rev-vdW-DF2 gives Ge4ScBi3Te10 [Pm] a mean atomic volume of 33.1 Å³/atom.
DFT-LDA predicts that Hf2ZrTiO8 [P-4m2, tetragonal] (+0.8% biaxial strain in the (001) plane) has a lowest zone-center optical phonon frequency (negative if imaginary) of -158.3 1/cm and a relative permittivity ε_r (electronic contribution, averaged over directions) of 4.869.
r2SCAN+D3(BJ)-ATM gives TaNbRu2 [P4mm, tetragonal] (+4.5% biaxial strain in the (110) plane) a near-Fermi-level density of states (DOS, window half-width ≈ 0.4 eV) of 0.766 states/eV per atom.
DFT (PBEsol) predicts that PtNiGeSi [Pmc21] (+1% uniaxial strain along [001]) has a distance from platinum to the furthest atom in its first coordination sphere of 2.880 angstrom and an average strain perpendicular to the loading direction of -0.346 %.
MEAM (force field) gives LiMg [P-6m2, hexagonal] (-1.5% biaxial strain in the (10-10) plane) a lowest zone-center optical phonon frequency (negative if imaginary) of 87.11 1/cm.
revTPSS predicts that Ta2W2Se7Te [P1, triclinic] (+1.6% uniaxial strain along [001]) (remark: doubtful) has a near-Fermi-level density of states (DOS, window half-width ≈ 0.4 eV) of 0.476 states/eV per atom.
PET-MAD-S 1.6 (machine-learned potential) predicts that InGa2AlSe6 [R3, rhombohedral] (-1.6% biaxial strain in the (0001) plane) has a strain energy per atom of 5.366 meV/atom and an avg. in-plane stress (+ = tension) of -2.479 GPa.
DFT (PBE) predicts that B1 zinc oxide (-3% biaxial strain in the (110) plane) (remark: without LO-TO splitting) has a top zone-centre optical mode of 311 1/cm. Experiment gives unstrained ZnO (P63mc) a highest zone-centre phonon of 551.7 cm⁻¹ (single crystal, 10 K, inelastic neutron scattering).
PET-OMat-S (machine-learned potential) gives ReMn2Si [Fm-3m, cubic] a lowest zone-center optical phonon frequency (negative if imaginary) of 185.5 1/cm.
SevenNet-l3i5 (machine-learned potential) predicts that Hf3W3Al2C4 [P3m1, trigonal] has an E_f of -0.32 eV/atom.
PET-OMat-S (machine-learned potential) predicts that a two-dimensional structure of SnTeSe has an average in-plane Young's modulus of the sheet of 36.60 N/m.
GFN1-xTB (tight binding) predicts that ZrSi7C8 [Pm, monoclinic] has a calculated E_g (direct) of 1.322 eV.
PET-OMat-S (machine-learned potential) predicts that HfPtSi [F-43m, cubic] has a lowest zone-center optical phonon frequency (negative if imaginary) of 178.3 1/cm.
DFT-LDA predicts that MgZnO2 [R3m, rhombohedral] has an E_f of -2.30 eV/atom.
PBEsol+D3 gives Ga2TeSe [P-6m2, hexagonal] (at 1 GPa) a mean atomic volume of 26.3 Å³/atom.
AM05 gives La2FeTiO6 [P4/mmm, tetragonal] (at 3 GPa) a near-Fermi-level density of states (DOS, window half-width ≈ 0.2 eV) of 0.280 states/eV per atom, a spin polarisation of the electronic states near the Fermi level of -67.14 % and a highest spin moment of any atom of 3.123 Bohr magnetons.
GFN1-xTB (tight binding) gives ZrTi3N4 [I4/mmm] a mean atomic volume of 9.4 Å³/atom.
PW91 predicts that Sr2HfMnO6 [P4/mmm] (remark: not the ground state; doubtful) has a near-Fermi-level density of states (DOS, window half-width ≈ 0.2 eV) of 0.147 states/eV per atom and a spin polarisation of the electronic states near the Fermi level of 74.75 %.
DFT (PBEsol) predicts that Sn3PbSeS3 [Imma, orthorhombic] has a mean atomic volume of 24.8 Å³/atom.
LDA (VWN) gives AsSbSe2Te [R3m, rhombohedral] (remark: doubtful: the gap is so narrow that the bands may be inverted) an effective mass of electrons of 0.18 m_e.
revPBE gives BC2P [Pmm2, orthorhombic] a hole effective mass m_h* harmonically averaged over directions of 0.247 m_e.
PW91 gives platinum silicide (PtSi) [P213, cubic] a mean atomic volume of 15.3 Å³/atom. Experiment gives PtSi (Pnma) a volume of 14.79 Å³/atom (diffraction).
DFT (PBE) gives titanium dioxide-II (+0.8% uniaxial strain along [001]) a unit-cell parameter a of 4.568 angstrom, a b of 5.564 angstrom, a c of 4.970 angstrom, a ρ of 4.199 g/cm^3, a mean distance to the closest neighbouring atom of 1.882 angstrom and a smallest first-neighbour distance of titanium of 1.882 angstrom. In experiments on TiO2 (Pbcn), a = 4.531, b = 5.501, c = 4.906 Å (powder, on the paper's own axes). In experiments on unstrained TiO2 (columbite TiO2-II, Pbcn), the density is 4.33 g/cm³.
HSE06@PBE gives BaO [P4/nmm] a calculated band gap E_g of 4.92 eV. Measurements on BaO (Fm-3m) find a band gap of 4.2 eV (single crystal).
r2SCAN meta-GGA predicts that MgAl [P4/mmm] has a near-Fermi-level density of states (DOS, window half-width ≈ 0.2 eV) of 0.378 states/eV per atom, a ⟨v_F⟩ of 12.07 10⁵ m/s, a G_VRH of 37.41 GPa, a modulus of elasticity (Hill average) of 93.13 GPa, an elastic stiffness coefficient c11 of 112.0 GPa and an elastic stiffness coefficient c12 of 26.58 GPa.
MEAM (force field) gives w-aluminum nitride (+2% biaxial strain in the (0001) plane) a strain energy per atom of 8.339 meV/atom and an avg. in-plane stress (+ = tension) of 5.870 GPa.
DFT (PBE) gives CrFeAlSb [P21, monoclinic] a highest spin moment of any atom of 2.138 Bohr magnetons.
DFT (PBEsol) predicts that Ti2CoAl3 [P4mm, tetragonal] (at 7.5 GPa) has a ΔV/V_0 of -5.125 %.
GFN1-xTB (tight binding) predicts that InGa2AlP4 [Pm] (+1% biaxial strain in the (010) plane) has a strain energy per atom of 1.923 meV/atom and an avg. in-plane stress (+ = tension) of 1.345 GPa.
DFT (PBE) predicts that AlVO4 [P-421m] has a calculated band gap E_g of 0.94 eV.
r2SCAN meta-GGA gives CaMg2Bi2 [P-3m1] a calculated band gap E_g of 1.11 eV.
PBE+D3(BJ) gives Ga8Se7S [P3m1] (at 0.5 GPa) a ΔV/V_0 of -1.617 %.